DFT results

Formula & Symmetry & Functional & Remark & Result & experimental value \\
\hline
InTlI2 & P4/mmm, no. 123 & DFT-PBEsol & - & G_VRH 9.55 GPa; VRH-averaged elastic modulus E 25.26 GPa; elastic constant C11 38.89 GPa; elastic constant C12 15.97 GPa; elastic constant C13 15.98 GPa & - \\
AlCuIr & F-43m, no. 216 & PET-OMat-S (machine-learned potential) & - & G_VRH 3.25 GPa; VRH-averaged elastic modulus E 9.68 GPa; elastic constant C11 161.7 GPa; elastic constant C12 158.2 GPa; elastic constant C44 4.95 GPa; Hill-averaged Poisson ratio 0.490 & - \\
Cu & Fm-3m, no. 225 & PET-OMat-S (machine-learned potential) & - & G_VRH 48.88 GPa; VRH-averaged elastic modulus E 131.8 GPa; Hill-averaged Poisson ratio 0.349; polycrystalline longitudinal elastic wave velocity v_l 4.846 km s⁻¹; aggregate shear-wave velocity V_S 2.336 km s⁻¹; Debye temperature from elastic constants 343.6 K & shear modulus 44 GPa (fcc), Young's modulus 130 GPa (fcc), Poisson's ratio 0.34 (fcc, 293 K), longitudinal speed of sound 5.01 km/s (approximate), transverse speed of sound 2.26 km/s (polycrystal, 293 K), Debye temperature 342 K (value at absolute zero) \\
LiPt2Fe & P4/mmm, no. 123 & MACE-MPA-0 (machine-learned potential) & not the ground state & G_VRH 62.50 GPa; VRH-averaged elastic modulus E 165.9 GPa; elastic constant C11 240.3 GPa; elastic constant C12 111.8 GPa; elastic constant C13 141.9 GPa; elastic constant C33 176.0 GPa & - \\
Li2TiWO6 & R3 & PET-OMat-S (machine-learned potential) & - & G_VRH 34.75 GPa; VRH-averaged elastic modulus E 91.78 GPa; elastic constant C11 220.3 GPa; elastic constant C12 97.06 GPa; elastic constant C13 19.94 GPa; elastic constant C33 119.1 GPa & - \\
BiPbLi2Ca4 & R-3m, no. 166 & PET-OMAD-S (machine-learned potential) & - & G_VRH 18.07 GPa; VRH-averaged elastic modulus E 44.74 GPa; elastic constant C11 57.58 GPa; elastic constant C12 16.05 GPa; elastic constant C13 11.22 GPa; elastic constant C33 64.05 GPa & - \\
α-cristobalite GeO2 & P41212 & DFT-PBE & - & G_VRH 23.92 GPa; VRH-averaged elastic modulus E 51.10 GPa; elastic constant C11 46.41 GPa; elastic constant C12 2.65 GPa; elastic constant C13 9.77 GPa; elastic constant C33 40.27 GPa & GeO2 (amorphous, glass): Young's modulus 43.3 GPa; GeO2 (amorphous, vitreous): shear modulus 18.1 GPa (298 K) \\
AlGa5Sb6 & P31m, no. 157 & PET-OMat-S (machine-learned potential) & - & G_VRH 27.59 GPa; VRH-averaged elastic modulus E 68.54 GPa; elastic constant C11 83.97 GPa; elastic constant C12 29.48 GPa; elastic constant C13 19.47 GPa; elastic constant C33 94.18 GPa & - \\
Fe2CdO4 & I41/amd, no. 141 & DFT-PBEsol & - & G_VRH 36.48 GPa; VRH-averaged elastic modulus E 101.4 GPa; largest atomic spin magnetic moment 3.653 μ_B; Hill-averaged Poisson ratio 0.389; polycrystalline longitudinal elastic wave velocity v_l 5.841 km s⁻¹; aggregate shear-wave velocity V_S 2.486 km s⁻¹ & - \\
SnCaO2 & P4mm, no. 99 & r2SCAN+rVV10 & doubtful: the cell is unstable against strain in DFT & G_VRH 15.86 GPa; VRH-averaged elastic modulus E 42.25 GPa; elastic constant C11 92.26 GPa; elastic constant C12 87.23 GPa; elastic constant C13 23.75 GPa; elastic constant C33 30.82 GPa & - \\
ordered ZnSe0.5Te0.5 & P-4m2, no. 115 & DFT-PBEsol & - & G_VRH 25.69 GPa; VRH-averaged elastic modulus E 66.96 GPa; elastic constant C11 98.25 GPa; elastic constant C12 27.35 GPa; elastic constant C13 45.72 GPa & - \\
ordered Cd0.5Zn0.5O & P3m1, no. 156 & MACE-MPA-0 (machine-learned potential) & - & G_VRH 26.46 GPa; VRH-averaged elastic modulus E 73.27 GPa; elastic constant C11 138.7 GPa; elastic constant C12 83.04 GPa; elastic constant C13 83.83 GPa; elastic constant C33 181.1 GPa & - \\
CuZn6O7 & R3m & MACE-MPA-0 (machine-learned potential) & - & G_VRH 35.05 GPa; VRH-averaged elastic modulus E 96.28 GPa; elastic constant C11 193.1 GPa; elastic constant C12 103.8 GPa; elastic constant C13 85.94 GPa; elastic constant C33 203.8 GPa & - \\
AlGaIn2O6 & P-6m2, no. 187 & DFT-PBEsol & - & G_VRH 82.84 GPa; VRH-averaged elastic modulus E 217.2 GPa; elastic constant C11 288.5 GPa; elastic constant C12 153.5 GPa; elastic constant C13 136.0 GPa & - \\
ordered HgS0.875Se0.125 & P3m1, no. 156 & Stillinger-Weber (force field) & - & G_VRH 23.43 GPa; VRH-averaged elastic modulus E 62.87 GPa; elastic constant C11 99.32 GPa; elastic constant C12 52.18 GPa; elastic constant C13 47.18 GPa; elastic constant C33 103.9 GPa & - \\
zinc-blende GaAs & F-43m & DFT (r2SCAN) & - & G_VRH 47.65 GPa; VRH-averaged elastic modulus E 117.3 GPa; elastic constant C11 117.9 GPa; elastic constant C12 49.83 GPa; elastic constant C44 59.67 GPa & shear modulus 46.6 GPa, Young's modulus 117 GPa, C11 118 GPa (zincblende), C12 53.8 GPa (cubic, single crystal), C44 59.4 GPa (zincblende, single crystal, pure) \\
Nb3CN2 & Amm2, no. 38 & PET-OMat-S (machine-learned potential) & - & G_VRH 148.0 GPa; VRH-averaged elastic modulus E 375.8 GPa; Hill-averaged Poisson ratio 0.269; polycrystalline longitudinal elastic wave velocity v_l 7.964 km s⁻¹; aggregate shear-wave velocity V_S 4.474 km s⁻¹; Debye temperature from elastic constants 648.7 K & - \\
PbSi4Ge5 & I-4m2, no. 119 & GFN1-xTB (tight binding) & - & G_VRH 31.78 GPa; VRH-averaged elastic modulus E 82.66 GPa; elastic constant C11 117.4 GPa; elastic constant C12 35.54 GPa; elastic constant C13 53.43 GPa & - \\
WSi3O8 & Pmm2, no. 25 & MACE-MPA-0 (machine-learned potential) & - & G_VRH 144.1 GPa; VRH-averaged elastic modulus E 363.3 GPa & - \\
ordered In0.5Ga0.5Se & R3m, no. 160 & MACE-MPA-0+D3(BJ) (machine-learned potential) & - & G_VRH 19.90 GPa; VRH-averaged elastic modulus E 49.94 GPa; elastic constant C11 77.95 GPa; elastic constant C12 26.85 GPa; elastic constant C13 12.48 GPa; elastic constant C33 54.55 GPa & - \\
K2Sb2ZrS6 & P-3 & DFT-PBEsol & - & G_VRH 17.70 GPa; VRH-averaged elastic modulus E 45.05 GPa; elastic constant C11 73.09 GPa; elastic constant C12 22.98 GPa; elastic constant C13 16.44 GPa & - \\
Bi3SbTe6 & C2/m, no. 12 & PET-OMat-S+D3(BJ) (machine-learned potential) & - & G_VRH 17.77 GPa; VRH-averaged elastic modulus E 46.04 GPa; highest phonon frequency at q = 0 for the cell used in the calculation 148.9 cm⁻¹; E − E(Pm ordering) -0.669 meV/atom & - \\
Zr3HfCN3 & Amm2, no. 38 & PET-OMat-S (machine-learned potential) & - & G_VRH 145.2 GPa; VRH-averaged elastic modulus E 361.4 GPa & - \\
AlIn2GaS6 & R3 & MACE-MPA-0 (machine-learned potential) & - & G_VRH 16.91 GPa; VRH-averaged elastic modulus E 47.01 GPa; elastic constant C11 118.7 GPa; elastic constant C12 71.29 GPa; elastic constant C13 39.34 GPa; elastic constant C33 111.5 GPa & - \\